Calculated properties

formula & space group & system & theory & remark & highest zone-center phonon [cm⁻¹] & experimental value \\
\hline
NaCl-type LaSe & - & pressurized to 6 GPa & PBEsol & without LO-TO splitting & 211 & - \\
LiBiGe2O6 & P4/mmm & - & SevenNet-0 (machine-learned potential) & without LO-TO splitting & 818 & - \\
tetragonal Ge₂Si & I4̄m2 & -1% biaxial strain parallel to (110) & rev-vdW-DF2 & without LO-TO splitting & 394 & - \\
tetragonal RuNbO₄ & I4̄m2 & - & MACE-MPA-0 (machine-learned potential) & without LO-TO splitting & 486 & - \\
SiGe & Pmma & -0.5% biaxial strain in the (001) plane & GFN1-xTB (tight binding) & without LO-TO splitting & 437 & Si0.5Ge0.5 (diamond-type random alloy, Fd-3m): highest zone-centre phonon 490 cm⁻¹ (film, 300 K, Raman scattering) \\
hexagonal Zr₃Si₃N₈ & P6̄ & - & PET-OMAD-S+D3(BJ) (machine-learned potential) & without LO-TO splitting & 958 & - \\
CsAg2In2As3 & P-4m2 & - & PBEsol & without LO-TO splitting & 189 & - \\
orthorhombic Ba₃Ti₂SnO₉ & Amm2 & - & rigid-ion Morse (force field) & doubtful; without LO-TO splitting & 696 & - \\
ZrS₂ & - & ultrathin sheet, biaxially strained in plane by +1% & LDA & without LO-TO splitting & 341 & - \\
trigonal AuCu₅Cl₆ & P3m1 & - & SevenNet-0 (machine-learned potential) & without LO-TO splitting & 294 & - \\
tetragonal CsVO₂ & P4/mmm & - & MACE-MPA-0 (machine-learned potential) & not the ground state; without LO-TO splitting & 391 & - \\
rhombohedral Ga₂TeSe & R3m & uniaxial [11̄00] strain of +0.75% & PBE+D3(BJ) & without LO-TO splitting & 286 & - \\
GeSi5 & P3m1 & - & PET-MAD-S 1.6 (machine-learned potential) & without LO-TO splitting & 502 & - \\
orthorhombic TiAl & Cmmm & using the MoAl cell parameters & PBEsol & without LO-TO splitting & 382 & - \\
trigonal LiSbTe₂ & P3̄m1 & uniaxial [0001] strain of -1% & vdW-DF-cx & without LO-TO splitting & 294 & - \\
CuPt-ordered GaAlAs₂ & R3m & - & PBEsol & without LO-TO splitting & 358 & - \\